crystal; symmetry; system; method; remark; result; observed
tetragonal Nb₄Pt₃Rh (110) surface; P4/mmm; 5.9 Å thick layer; r²SCAN; -; work function φ 4.51 eV; -
orthorhombic Bi₆Ca₄O₁₃; Amm2; neutral O-site vacancy (site 1 of 5), vs. pure elements, 46 atoms/cell; BEEF-vdW; doubtful: it includes the strain energy of another functional's geometry; formation energy 1.96 eV; -
tetragonal AlAs₂B (100) surface; P-4m2; 9.1 Å thick layer; PET-OMat-S (machine-learned potential); -; surface energy 0.74 J m-2; -
Mo4SSe4Te3; Cm; neutral Mo-on-Te antisite (site 1 of 3), 24-atom cell, from the pure elements; MACE-MPA-0 (machine-learned potential); doubtful: it includes the strain energy of another functional's geometry; formation energy 2.93 eV; -
ScPd2Cu; P4/mmm; Ag substituting for Cu, 1 in 8; SevenNet-l3i5 (machine-learned potential); -; energy of substitution 0.18 eV; -
hexagonal Ag₃CaGa₂; P6/mmm; neutral Ga-on-Ag antisite, 36-atom host supercell; r²SCAN; -; density of states within about 0.4 eV of the Fermi energy 0.372 states/eV per atom; -
trigonal GaGeSb; P-3m1; Si at the Ge position, 1/8 substitution; PBEsol; -; density of states within about 0.4 eV of the Fermi energy 0.102 states/eV per atom; -
Mg3YScCo2; C2/m; -; r²SCAN; -; ΔEf -0.06 eV/atom; -
zircon-type scandium vanadate; I4₁/amd; Nb at the vanadium position, 1/6 substitution; HSE12; -; "calculated largest gap near EF 4.767 eV; calculated energy gap between occupied and unoccupied states 4.767 eV"; undoped ScVO4 (I41/amd): optical gap 3.49 eV (77 K, lowest band of the luminescence excitation spectrum)
monoclinic C₆Mo₂Ti₃W; C2/m; -; r²SCAN; -; density of states within about 0.4 eV of the Fermi energy 0.314 states/eV per atom; -
tetragonal Cu₂InLu₂ (100) surface; P4/mbm; 7.2 Å thick layer; BEEF-vdW; doubtful: it includes the strain energy of another functional's geometry; surface energy 1.28 J m-2; -
tetragonal Ni₁₂Zr; I4/mmm; neutral Ni-site vacancy (12-fold site), 26-atom host supercell; r²SCAN; -; "density of states within about 0.4 eV of the Fermi energy 1.186 states/eV per atom; spin polarization near the Fermi level -63.37 %; net μ_spin per cell 11.86 Bohr magnetons; highest spin magnetic moment among all atomic sites 0.670 Bohr magnetons"; -
monoclinic MnS₃Zr (001) surface; P2₁/m; 14.4 Å thick layer; PBEsol; -; surface energy 0.48 J m-2; -
CaMgSn6; P4/mmm; neutral Ca vacancy, 32-atom cell, from the pure elements; PET-OMAD-S (machine-learned potential); -; formation energy 1.99 eV; -
Co3PdNi2; P3m1; (11-20) surface, 6.3 Å film; HSE06; doubtful: the cells may be in different spin or electronic states, so their differences needn't come from the stated change; "density of states within about 0.2 eV of the Fermi energy 0.217 states/eV per atom; spin polarization near the Fermi level 14.39 %"; -
monoclinic cesium diuranate (Cs₂U₂O₇); C2/m; neutral O-site vacancy (4-fold site), 33-atom host supercell; HSE06; -; "calculated energy gap between occupied and unoccupied states 0.527 eV; net μ_spin per cell 2 Bohr magnetons"; -
Cd3SSe2; Cc; P substituting for S, 1 in 6; PBEsol; -; "calculated largest gap near EF 0.512 eV; calculated energy gap between occupied and unoccupied states 0.000 eV"; -
Y3TaO7; Cmcm; Mo substituting for Ta, 1 in 4; r²SCAN; -; energy of substitution 3.96 eV; -
tetragonal CuSb₂U; P4/nmm; -; rVV10; -; "density of states within about 0.4 eV of the Fermi energy 1.368 states/eV per atom; spin polarization near the Fermi level 75.99 %; highest spin magnetic moment among all atomic sites 2.137 Bohr magnetons"; -
rhombohedral La₃O₃Se; R-3; neutral O-site vacancy, vs. pure elements, 28 atoms/cell; r2SCAN+D4; -; formation energy 6.67 eV; -
rhombohedral Mo₄NbTa₂Ti; R-3m; neutral Nb-site vacancy, 32-atom host supercell; PBEsol; -; density of states within about 0.4 eV of the Fermi energy 0.948 states/eV per atom; -
triclinic Hf₂NbTe₈Ti; P1; P at the Te position (site 8 of 8), 1/16 substitution; LDA; -; density of states within about 0.4 eV of the Fermi energy 0.442 states/eV per atom; -
Pd2Si; P31m; -; GAM; -; density of states within about 0.4 eV of the Fermi energy 0.221 states/eV per atom; -
La2Cu2Ga; P4/mbm; Ge substituting for Ga, 1 in 6; HSE06; -; density of states within about 0.4 eV of the Fermi energy 0.545 states/eV per atom; -
tetragonal Co₂HoSi₂ (100) surface; I4/mmm; 5.7 Å thick layer; PET-OMat-S (machine-learned potential); -; surface energy 2.04 J m-2; -
tetragonal Cu₃Ni₄Ti; I4/mmm; -; MS1; doubtful: it includes the strain energy of another functional's geometry; ΔEf -0.14 eV/atom; -
monoclinic F₆InRh; C2/m; sheet, thickness 1 layer; rVV10; -; ionization potential 7.43 eV; -
tetragonal MgPb₄S₃Se₂; I4mm; -; HSE06; -; average volume per atom 26.4 A^3/atom; -
LaInAl; Pnma; neutral In-on-La antisite, 24-atom cell, from the pure elements; r2SCAN+D3(BJ)+SOC; doubtful: it includes the strain energy of another functional's geometry; formation energy 2.22 eV; -
monoclinic ferric arsenate (FeAsO₄); C2; -; r²SCAN; -; highest spin magnetic moment among all atomic sites 3.893 Bohr magnetons; FeAsO4 (P21/c): ordered moment 4.01 μB (for Fe, 4.2 K, time-of-flight neutron powder diffraction)
hexagonal GeSi₂Ta₃W₃; P-62m; -; AM05; doubtful: it includes the strain energy of another functional's geometry; ΔEf -0.34 eV/atom; -
LaRh2GaGe; I4mm; Al substituting for Ga, 1 in 5; MACE-MPA-0 (machine-learned potential); -; energy of substitution -0.17 eV; -